Simulation summary

| crystal | symmetry | system | measured | functional | remark | result |
|---|---|---|---|---|---|---|
| Ti4NbN5 | Immm, orthorhombic | (001) surface, 22.8 Å film | - | PW91 | doubtful: it includes the strain energy of another functional's geometry | surface energy γ 2.69 J/m2 |
| PbSi4Ge5 | I-4m2, tetragonal | - | - | GFN1-xTB (tight binding) | - | mean density of states in a window of roughly ±0.4 eV centred on E_F 0.111 states/eV per atom |
| La6YLuO12 | R-3, rhombohedral | - | - | revTPSS | - | theoretical band gap 3.90 eV |
| CoNi3 | I4/mmm, tetragonal | neutral cobalt antisite on the nickel site (site 1 of 2), 32-atom cell, Ni-rich | - | MACE-MPA-0 (machine-learned potential) | - | formation energy 0.04 eV |
| Hf3Zr2TiN6 | C2/m | - | - | PBEsol | - | enthalpy of formation -1.95 eV atom⁻¹ |
| ordered Ge0.5Si0.5O2 | P2_1, monoclinic | (001) surface, 14.1 Å film | - | PBE+D3(BJ) | - | electron affinity 5.15 eV |
| Cd4MgZn3Te8 | I-4m2 | - | - | r²SCAN | doubtful: it includes the strain energy of another functional's geometry | enthalpy of formation -0.61 eV atom⁻¹ |
| Li2In5Ag | I4/mmm, tetragonal | - | - | PET-OMat-S (machine-learned potential) | - | polycrystalline shear modulus in the Voigt-Reuss-Hill approximation 14.51 GPa; isotropic Young's modulus in the Voigt–Reuss–Hill (VRH) scheme 38.78 GPa; highest Γ-point phonon frequency of the simulation cell 261.3 cm-1; mixing energy relative to LiAg3 and LiIn3 in the Pm-3m structure -13.44 meV per atom; Poisson's ratio (Voigt–Reuss–Hill average) 0.336; longitudinal wave speed c_L in a polycrystal 2.998 km s⁻¹ |
| Ba2LaNbO6 | C2/m, monoclinic | (010) surface, 9.2 Å film | - | PBE | - | electron affinity 2.93 eV |
| MgCu2 | I4_1/amd, tetragonal | - | - | PBEsol | - | mean density of states in a window of roughly ±0.4 eV centred on E_F 0.390 states/eV per atom |
| Cs2Nb2I3Br3 | Amm2, orthorhombic | substitutional chlorine impurity at the iodine site (5-fold site), 1 in 9 | - | r²SCAN | doubtful: it includes the strain energy of another functional's geometry | substitutional energy -0.90 eV |
| GaAlAsBi | R3m | (11-20) surface, 10.5 Å film | - | LDA | - | mean distance to the closest neighbouring atom 2.503 Å; distance between the top and bottom atomic planes of the slab 9.420 Å; shortest interatomic distance 2.416 Å |
| ordered AlP0.25As0.75 | Amm2, orthorhombic | neutral aluminum-site vacancy (next to 3 As and 1 P), 64-atom cell | - | r²SCAN | - | average outward movement of the atoms coordinating the defect site -0.086 Å; largest displacement of a host atom 0.136 Å |
| Ti3CuAl2 | P2/m | - | - | LDA | - | mean density of states in a window of roughly ±0.2 eV centred on E_F 1.079 states/eV per atom; largest on-site spin moment 0.000 μB |
| LiSc2Pt | Fm-3m | - | - | PBEsol | - | mean density of states in a window of roughly ±0.4 eV centred on E_F 0.663 states/eV per atom |
| Pb2Ti2O5S | Amm2, orthorhombic | - | - | PBE+U | - | cell volume per atom 16.1 Å3/atom |
| orthorhombic tridymite (SiO2) | C222_1, orthorhombic | - | volume = 15.08 Å³/atom (diffraction) | MACE-MPA-0 (machine-learned potential) | - | cell volume per atom 15.8 Å3/atom |
| Al2InGa3N6 | P31m | - | - | PBE | - | theoretical band gap 2.14 eV |
| 1T-SnSSe | - | substitutional bromine impurity at the sulfur site, 1 in 9 | - | RPBE+D3 | doubtful: it includes the strain energy of another functional's geometry | substitutional energy -0.20 eV |
| RbLaO2 | R-3m, rhombohedral | substitutional nitrogen impurity at the oxygen site, 1 in 14 | - | PBE | doubtful | largest on-site spin moment 0.518 μB |
| ScGe2SbSe5 | - | sheet | - | PBEsol | doubtful | valence band maximum below the vacuum level 4.85 eV |
| Pb3SnO4 | Pm, monoclinic | isolated sheet, 2 layers | - | PBE+D3(BJ) | doubtful | electron affinity 3.30 eV |
| zinc-blende Si0.5Ge0.5 | - | - | - | Tersoff (force field) | - | highest Γ-point phonon frequency of the simulation cell 446.5 cm-1; alloy formation energy referenced to the Fd-3m phases of germanium and silicon 8.959 meV per atom |
| Si2GeSn | P3m1 | (11-20) surface, 4.1 Å film, hydrogen-capped | - | PBEsol | - | valence band maximum below the vacuum level 5.46 eV |
| InB2N3 | R-3c, rhombohedral | isolated sheet, 2 layers | - | HSE06@PBE | - | theoretical band gap 3.63 eV |
| In2ScAlN4 | Cm, monoclinic | - | - | PET-OMat-S (machine-learned potential) | - | enthalpy of formation -0.70 eV atom⁻¹ |
| ordered PbS0.5Se0.5 | P3m1, trigonal | - | PbS0.5Se0.5 (alloy, Fm-3m): band gap = 0.33 eV (300 K) | WC | - | theoretical minimum direct energy gap 1.048 eV |
| SnCdSeTe | R3m, rhombohedral | (11-20) surface, 6.5 Å film | - | PBE | - | surface energy γ 0.13 J/m2 |
| Ti2InN3 | P-3m1, trigonal | (10-10) surface, 5.3 Å film | - | PBE | - | theoretical minimum direct energy gap 1.157 eV |
| PdSb2 | Pa-3, cubic | (111) surface, 11.2 Å film | - | PBEsol | - | vacuum work function 4.41 eV |
| Ba2CaNBi | P4/mmm | - | - | PBE+D4 | doubtful | polycrystalline shear modulus in the Voigt-Reuss-Hill approximation 31.79 GPa; isotropic Young's modulus in the Voigt–Reuss–Hill (VRH) scheme 75.76 GPa; Poisson's ratio (Voigt–Reuss–Hill average) 0.192; longitudinal wave speed c_L in a polycrystal 3.826 km s⁻¹; polycrystalline transverse sound velocity 2.363 km s⁻¹; θ_D from the mean sound velocity 246.1 K |
| LuTe2 | P4/nmm, tetragonal | neutral lutetium self-interstitial, 24-atom cell, Te-rich | - | PBEsol | - | formation energy 5.29 eV |